Simulation summary

Compound; Symmetry; Theory; Result; experiment
RbIrS2; R-3m; PBEsol; θ_D from elastic constants 305.1 K; -
Ni2Zr; Fd-3m; SevenNet-0 (machine-learned potential); atomic volume 14.1 Å^3/atom; volume = 13.84 Å³/atom (diffraction)